Simulation summary

With HSE06@PBE, we obtain for monoclinic GaIn3P4 (Cm) (+1.5% biaxial strain in the (001) plane) a theoretical smallest direct gap of 0.999 eV. Experimentally, In0.75Ga0.25P (P63mc) has a band gap of 1.6 eV (nanostructure, 10 K, photoluminescence assigned to band-to-band emission).

Calculations on CaSrNF (R3m) (+1% biaxial strain in the (0001) plane, other dimensions held) with DFT (PBEsol) yield a theoretical smallest direct gap of 1.792 eV.

Calculations on trigonal BrPZn2 (P3m1) with HSE06 hybrid DFT yield a theoretical smallest direct gap of 0.491 eV.

Calculations on rhombohedral CdGe2MgO6 (R3) (at 6 GPa) with PBE0@PBE yield a theoretical smallest direct gap of 5.281 eV.

With GW (G0W0 from PBE), we obtain for rock-salt aluminum nitride a theoretical smallest direct gap of 7.135 eV. Experimentally, AlN (F-43m) has a smallest direct gap of 5.93 eV (film, spectroscopic ellipsometry).

With HSE06@PBE, we obtain for bixbyite indium(III) oxide (Ia-3) a theoretical smallest direct gap of 2.545 eV. In experiments on In2O3 (Ia-3), the optical gap is 3.71 eV (bixbyite).

With DFT-LDA, we obtain for rhombohedral BiClCuN (R3m) a theoretical smallest direct gap of 0.673 eV.

With HSE06 hybrid DFT, we obtain for monoclinic Cl2N2SiSr2 (C2/m) a theoretical smallest direct gap of 4.329 eV.

Calculations on AlTaO4 (Cmmm) (-1% biaxial strain in the (100) plane) with HSE06@PBE yield a theoretical smallest direct gap of 3.677 eV.

Calculations on orthorhombic Al4As3P (Pmm2) (-1.6% biaxial strain in the (001) plane) with r2SCAN meta-GGA yield a theoretical smallest direct gap of 1.787 eV.

Calculations on monoclinic BGa2P4Sc (Pm) (at 4 GPa) with PBE0 yield a theoretical smallest direct gap of 2.385 eV.

With HSE06@PBE, we obtain for monoclinic S3TeZn4 (Cm) a theoretical smallest direct gap of 1.693 eV.

Calculations on rhombohedral AlO6Y3 (R3) with BLYP yield a theoretical smallest direct gap of 4.932 eV.

Calculations on orthorhombic MoO6W (Imma) (+1.5% biaxial strain in the (001) plane) with HSE06@PBE yield a theoretical smallest direct gap of 1.777 eV.

With GW (G0W0 from PBE), we obtain for monoclinic Ge3SSe3Sn (Pm) (+2.4% uniaxial strain along [010]) a theoretical smallest direct gap of 1.074 eV.

With HSE06@PBE, we obtain for monoclinic Al6GaInN8 (Pm) a theoretical smallest direct gap of 3.752 eV.

Calculations on SnZnO2 (P4mm) with PBE0 yield a theoretical smallest direct gap of 3.405 eV.

With GLLB-SC, we obtain for rutile tin dioxide (-0.75% biaxial strain in the (110) plane) a theoretical smallest direct gap of 3.278 eV. Experimentally, unstrained SnO2 (rutile, P42/mnm) has a band gap of 3.8 eV (powder, UV-vis-NIR diffuse reflectance).

Calculations on rhombohedral PbSiO3 (lead metasilicate) (R32) with GW (G0W0 from PBEsol) yield a theoretical smallest direct gap of 1.299 eV.

Calculations on Pb2HfZrO6 (R3m) (at 1.5 GPa) with RPBE yield a theoretical smallest direct gap of 3.115 eV.

With HSE06@PBE, we obtain for orthorhombic Cl2CsIn (Cmcm) (+1.5% shear strain between [100] and [001]) a theoretical smallest direct gap of 2.667 eV.

With DFT-LDA, we obtain for a two-dimensional crystal of Hf2S2Se4Zr (+2.25% uniaxial strain in its plane, at right angles to a shortest lattice vector, other dimensions held) a theoretical smallest direct gap of 1.244 eV.

With PBE+D3(BJ), we obtain for trigonal MoS2Se2W (P-3m1) a theoretical smallest direct gap of 1.380 eV. Experimentally, MoS2Se2W (alloy, P63/mmc) has an optical gap of 1.74 eV (nanostructure, UV-Vis absorbance).

With PBE0@PBE, we obtain for LaBiAl2O6 (I-42m) a theoretical smallest direct gap of 4.834 eV.

With GW (G0W0 from LDA), we obtain for cubic perovskite calcium hafnate a theoretical smallest direct gap of 5.957 eV.

With HSE06@PBE, we obtain for rock-salt SrS (Fm-3m) a theoretical smallest direct gap of 3.995 eV. In the lab, it shows a smallest direct gap of 4.83 eV (NaCl structure, 2 K, at X).

Calculations on trigonal CdHfSb2 (P3m1) with HSEsol (remark: doubtful: the step to a band edge, which was taken from another method's bands, may not hold here) yield a theoretical smallest direct gap of 0.472 eV.

Calculations on laurionite (ClHOPb) with HSE06@PBE yield a theoretical smallest direct gap of 4.442 eV.

Calculations on Na2In2GeS6 (Cc) with HSE06@PBE yield a theoretical smallest direct gap of 3.250 eV. In experiments on it, the band gap is 3.17 eV (powder, 298 K, UV-vis diffuse reflectance).

Calculations on K3Cl2Br (P-6m2) with HSE06 hybrid DFT yield a theoretical smallest direct gap of 5.474 eV.

Calculations on half-Heusler GePtTi (F-43m) with DFT-LDA yield a theoretical smallest direct gap of 1.818 eV.

With DFT (PBEsol), we obtain for rhombohedral Ba2OS (R-3m) a theoretical smallest direct gap of 1.983 eV.